Ca2Mg2AsS2Cl (space group Imm2) / DFT-PBEsol / V/N: 21.3 Å³/atom
FrTl2TaO4 (space group I-42m) / MS1 / V/N: 23.5 Å³/atom
RhIn2 (space group I4/mcm) / DFT (r2SCAN) (remark: doubtful) / V/N: 21.1 Å³/atom
NbS (space group P-6m2) / DFT (LDA) / V/N: 14.8 Å³/atom; vs experiment: volume 15.55 Å³/atom (diffraction)
Y2CS (space group R3m), -2.25% biaxial strain in the (11-20) plane / DFT-PBEsol / V/N: 18.0 Å³/atom
PdIn2 (space group Fm-3m) / DFT-PBEsol / V/N: 21.4 Å³/atom
SrCu4Sb2 (space group R-3m) / DFT (r2SCAN) / V/N: 19.4 Å³/atom
In2Ga2Se3S (space group Pm) / DFT (r2SCAN) / V/N: 30.3 Å³/atom